Calculated properties

Crystal, Symmetry, System, Theory, Remark, Calculated minimum direct band gap [eV], measured
Ba2ZrPbO6, P4/mmm, -, PBE, -, 0.601, -
AlSrS2F, "P4/mmm, #123", -, HSE06@PBE, -, 1.820, -
ScAl3C3, P63/mmc, "+1% uniaxial strain along [0001], other dimensions held", PBEsol, doubtful: the gap is so narrow that the bands may be crossed or inverted, 1.402, -
PbSrPt2O6, P-6m2, -, HSE06, -, 2.868, -
tetragonal TiBaO3, -, uniaxial strain ∥ [100]: -1%, HSE06, -, 3.811, "unstrained TiBaO3 (P4mm): smallest direct gap = 3.05 eV (298 K, optical absorption)"
1T-HfS2, P-3m1, +1% biaxial strain in the (0001) plane, GW (G₀W₀@PBE), -, 2.902, -
AlInO3, "R32, #155", -, HSE06@PBE, -, 4.528, -
TiZrBa2O6, "P4mm, #99", "-3% (110) biaxial strain, out-of-plane dimension fixed", r2SCAN+rVV10, -, 3.050, -
Al3Ga2NP4, "Cm, #8", -, HSE06@PBE, -, 1.968, -
ZnCdMg2O4, "P3m1, #156", shear strain of +2.25% between the [1-100] and [0001] directions, LDA, -, 0.840, -
MoW2O9, "Cmmm, #65", 5 GPa, PBE, -, 1.056, -
double perovskite NbYBa2O6, -, at the lattice parameters of Ba2ScNbO6, LDA, -, 3.080, "unstrained NbYBa2O6 (Fm-3m): band gap = 3.8 eV (powder, diffuse reflectance)"
ferroelectric orthorhombic HfO2, -, -, LDA, -, 4.401, HfO2 (phase not stated): smallest direct gap = 5.9 eV
gamma-H2CdO2, -, uniaxial strain ∥ [100]: +2%, PBEsol, -, 1.605, -
ordered Ge0.5Si0.5O2, "Cmmm, #65", uniaxial strain ∥ [001]: -2%, GW (G₀W₀@PBE), -, 5.631, -
Cs2YAgF6, Fm-3m, +3% biaxial strain in the (110) plane, HSE06@PBE, -, 5.540, -